Calculated properties

GGA-PBEsol gives tetragonal AlGa2PAs2 (I-4m2, no. 119) (+3% equibiaxial strain in (001), other strain components zero) a computed direct gap Eg,dir of 0.505 eV.

GGA-PBEsol predicts that KSn2Cl5 (I4/mcm) has a computed band-gap energy of 2.83 eV.

r²SCAN+rVV10 gives SiC (P3m1) (remark: doubtful: it includes the strain energy of another functional's geometry) an enthalpy of formation of 0.52 eV per atom. As measured, SiC (β, cubic, F-43m) has a formation enthalpy of -65.3 kJ/mol (298 K).

MACE-MPA-0 (machine-learned potential) gives orthorhombic PtCo3Fe2 (Cmmm, no. 65) an enthalpy of formation of -0.02 eV per atom.

GLLB-SC predicts that cubic GaIn3P4 (P-43m, no. 215) (uniaxial strain ε = -1% along [111]) has a computed direct gap Eg,dir of 1.676 eV. Measurements on In0.75Ga0.25P (P63mc) find a band gap of 1.6 eV (nanostructure, 10 K, photoluminescence assigned to band-to-band emission).

GGA-PBEsol gives a sheet of ZrPtS2Se2 (+0.75% biaxial strain in its plane) a lowest zone-centre optic mode frequency (negative when imaginary) of 75.07 cm⁻¹.

GGA-PBEsol gives monoclinic Ti2NiS2Se2 (C2/m, no. 12) an average volume per atom of 16.2 Å³/atom.

revPBE predicts that monoclinic V2NbTaO10 (Pm, no. 6) has an effective mass of electrons of 2.15 m0.

Stillinger-Weber (force field) predicts that rhombohedral Cd2SeTe (R3m, no. 160) (+3% (0001) biaxial strain) (remark: without LO-TO splitting) has an ω_max(Γ) of 232 cm⁻¹.

WC predicts that cubic Ta (Im-3m, no. 229) has an average DOS within approximately ±0.2 eV of the Fermi level of 1.315 states/eV per atom and an average vF of 6.105 10⁵ m/s.

GGA-PBE predicts that tetragonal Sn2Ag3Hf3 (P4mm, no. 99) (remark: doubtful: it includes the strain energy of another functional's geometry) has an enthalpy of formation of -0.12 eV per atom.

GGA-PBEsol predicts that Ru4Pb3Si (R3) (on the lattice of Ru4Ge3Si) has an average DOS within approximately ±0.2 eV of the Fermi level of 0.614 states/eV per atom.

r²SCAN predicts that trigonal Al2InAs3 (P3m1, no. 156) has an average volume per atom of 24.6 Å³/atom.

GGA-PBE gives ScInN2 (R-3m) a lowest zone-centre optic mode frequency (negative when imaginary) of 124.2 cm⁻¹.

MACE-MPA-0 (machine-learned potential) predicts that tetragonal Mn2LaSi2 (I4/mmm, no. 139) (uniaxial strain ε = +3% along [110]) has an average volume per atom of 17.7 Å³/atom. Experimentally, unstrained Mn2LaSi2 (I4/mmm) has a volume of 17.96 Å³/atom (diffraction).

GGA-PBEsol gives WMoO6 (P4cc) (at 2.5 GPa) an average volume per atom of 13.0 Å³/atom.

r²SCAN predicts that hexagonal MgF2 (P63/mmc, no. 194) has a computed direct gap Eg,dir of 6.543 eV. As measured, MgF2 (P42/mnm) has a band gap of 12.0 eV.

GGA-PBE gives 2H-InCuO2 (P = 8 GPa) a calculated density of 6.563 g cm⁻³, a nearest-neighbor distance averaged over all atoms of 1.910 Å and a shortest Cu–X distance (X any atom) of 1.825 Å.

PET-OMat-S (machine-learned potential) predicts that orthorhombic NiCoRuNb (Pmmm, no. 47) has a bulk elastic modulus of 215 GPa.

r²SCAN gives tetragonal Al3Ni2Co (P4/mmm, no. 123) (+2% (001) biaxial strain) a computed band-gap energy of 0.00 eV.

MS2 predicts that orthorhombic CoMgO2 (Pmmm, no. 47) (remark: doubtful: it includes the strain energy of another functional's geometry) has an enthalpy of formation of -1.94 eV per atom.

r²SCAN+SOC predicts that InF3 (Pm-3m) (on the lattice of ScF3) has a bulk elastic modulus of 136 GPa.

r²SCAN predicts that tetragonal SnSrO3 has a ΔE relative to Imma of 2.99 meV/atom.

r²SCAN+rVV10 gives monoclinic PtHfSe4 (P2/m, no. 10) a computed band-gap energy of 0.35 eV.

r²SCAN predicts that hexagonal La2O3 (P-3m1, no. 164) (+1.5% (0001) biaxial strain) has a computed direct gap Eg,dir of 4.383 eV. In experiments on La2O3 (C-form, Ia-3), the optical gap is 5.6 eV (film, onset of strong absorption, UV absorption edge).

r²SCAN predicts that Pb2HfTiO6 (R3m) (remark: doubtful: it includes the strain energy of another functional's geometry) has an enthalpy of formation of -2.62 eV per atom.

LAK gives KAgBr3 (R3c) an average DOS within approximately ±0.2 eV of the Fermi level of 0.319 states/eV per atom.

GGA-PBE predicts that C11b WSi2 has a calculated density of 9.717 g cm⁻³, a nearest-neighbor distance averaged over all atoms of 2.612 Å, a cell parameter a of 3.229 Å, a lattice constant c of 7.868 Å and a shortest W–X distance (X any atom) of 2.628 Å. In the lab, WSi2 (I4/mmm) shows a density of 9.87 g/cm³ (tetragonal, theoretical density) and a = 3.212, c = 7.835 Å (MoSi2 type).

GGA-PBE predicts that tetragonal TiPbSr2O6 (P4mm, no. 99) has a hole effective mass mh* harmonically averaged over directions of 1.566 m0.

GGA-PBE predicts that L12 Cu3Au (strained +0.75% in shear between [110] and [001]) has an average DOS within approximately ±0.2 eV of the Fermi level of 0.285 states/eV per atom, an average vF of 8.304 10⁵ m/s, an elastic strain energy of 0.164 meV/atom and a shear stress σs of 0.563 GPa.

GGA-PBEsol gives rhombohedral AgLaO2 (R-3m, no. 166) (uniaxial strain ε = -2% along [0001]) a lowest zone-centre optic mode frequency (negative when imaginary) of 86.98 cm⁻¹.

GGA-PBEsol predicts that orthorhombic Ge3Si5 (Amm2, no. 38) (+1% (100) biaxial strain) (remark: doubtful: the gap is so narrow that the bands may be inverted) has an effective mass of electrons of 0.39 m0.